## Ge5Si2C [P3m1], -0.75% uniaxial deformation along [11-20]
HSE results
mean atomic volume: 19.2 Å³ per atom

## Ba2GaNbO6 [Fm-3m], biaxially strained by -3% in the (111) plane
optB88-vdW results
mean atomic volume: 13.0 Å³ per atom

## NiPt5Fe2 [I4/mmm]
PET-OMat-S (machine-learned potential) results
mean atomic volume: 14.3 Å³ per atom

## SrGa4O7 [C2/c]
MACE-MPA-0+D3(BJ) (machine-learned potential) results
mean atomic volume: 14.5 Å³ per atom
lab value: volume 14.11 Å³/atom (diffraction)

## In4GeBi2S [I-42m]
mBEEF results
mean atomic volume: 33.1 Å³ per atom

## ZrRh5 [P2/m]
HSE results
mean atomic volume: 14.5 Å³ per atom

## Cd3Hg2Se5 [R3m]
r²SCAN results
mean atomic volume: 29.1 Å³ per atom

## KYS2 [R-3m]
PET-OMAD-S (machine-learned potential) results
mean atomic volume: 25.0 Å³ per atom
lab value: volume 25.54 Å³/atom (293 K, diffraction)

## Ta2V3Mo [R-3m]
SevenNet-0 (machine-learned potential) results
mean atomic volume: 15.6 Å³ per atom

## CuHg2InTe4 [Cm]
HISS results
mean atomic volume: 32.4 Å³ per atom

## GeAs2Te4 [R-3m]
rVV10 results
mean atomic volume: 29.3 Å³ per atom

## MgScSn2 [P4/mmm]
HISS results
mean atomic volume: 22.6 Å³ per atom

## Au3B2 [R-3c]
GGA-PBEsol results
mean atomic volume: 13.3 Å³ per atom

## Lu3HfPd4 [Cm], +1.6% uniaxial deformation along [001]
GGA-PBEsol results
mean atomic volume: 19.7 Å³ per atom

## SiP [R3m]
vdW-DF3-opt2 results
mean atomic volume: 20.3 Å³ per atom
lab value: SiP (Cmc21): volume 20.64 Å³/atom (293 K, diffraction)

## Fr2Rb2CuAg3Te4 [Cm]
r²SCAN results
mean atomic volume: 35.9 Å³ per atom

## BaAuGe2 [R-3m]
r²SCAN results
mean atomic volume: 24.8 Å³ per atom

## Ga4CO4 [I-4]
SCAN+rVV10 results
mean atomic volume: 12.9 Å³ per atom

## Mg2CaBN3 [P63/mmc], biaxially strained by -1% in the (0001) plane
HSE results
mean atomic volume: 14.1 Å³ per atom

## SrCaO2 [P4/mmm], external pressure of 2 GPa
GGA-PBEsol results
mean atomic volume: 15.1 Å³ per atom

## GaAl6P4As3 [R3m], -2% biaxial strain in the (11-20) plane
GFN1-xTB (tight binding) results
mean atomic volume: 21.1 Å³ per atom

## BeNa2SiSe4 [I-4]
LDA results
mean atomic volume: 22.2 Å³ per atom

## Sr4SnSe5 [R-3m]
GGA-PBEsol results
mean atomic volume: 29.2 Å³ per atom

## ScAl4P5 [I-4]
LDA results
mean atomic volume: 20.9 Å³ per atom

## Y6BiO12 [R-3], biaxially strained by -3% in the (11-20) plane
MACE-MPA-0 (machine-learned potential) results
mean atomic volume: 13.9 Å³ per atom

## Fe2CrCSn [P4/mmm], +1.5% uniaxial deformation along [001]
HSE results
remark: doubtful
mean atomic volume: 14.3 Å³ per atom

## K2TlBiI4Br2 [P1]
MACE-MPA-0+D3(BJ) (machine-learned potential) results
mean atomic volume: 43.5 Å³ per atom

## SnGeSi2O8 [C2/m]
r²SCAN results
mean atomic volume: 9.2 Å³ per atom

## ZrTi4VN6 [P3m1]
HSE results
mean atomic volume: 9.6 Å³ per atom

## InSnTe3 [P-31m]
HSE06+D3(BJ) results
mean atomic volume: 32.1 Å³ per atom

## InAl3P2As2 [R3m], at 6 GPa
AM05 results
mean atomic volume: 21.4 Å³ per atom

## GaAl4Sb3As2 [R3m]
HSE results
mean atomic volume: 26.8 Å³ per atom